Benchmark for cubic Laves phase PuRu2

Volume: calculated: GGA-PBE 17.67 Å³/atom; PET-OMat-S (machine-learned potential) 17.5 Å³/atom; r²SCAN 17.8 Å³/atom; GGA-PBEsol 16.85 Å³/atom; SOGGA 16.59 Å³/atom | expt.: 17.38 Å³/atom (diffraction)
Band gap: calculated: r²SCAN 0.00 eV; optB86b-vdW 0.00 eV; PBEsol+SOC 0.00 eV; GGA-PBEsol 0.00 eV; GGA-PBE 0.00 eV; SOGGA 0.00 eV | expt.: 0 eV (MgCu2 type, metallic, no gap)
Lattice constant a: calculated: GGA-PBEsol 7.394 Å | expt.: 7.474 Å (C15 Cu2Mg type); 7.476 Å (MgCu2 type); 7.472 Å (diffraction)
Density: calculated: r²SCAN 13.88 g/cm³; GGA-PBE 13.98 g/cm³; GGA-PBEsol 14.66 g/cm³ | expt.: 14.06 g/cm³ (Cu2Mg type, from X-ray cell)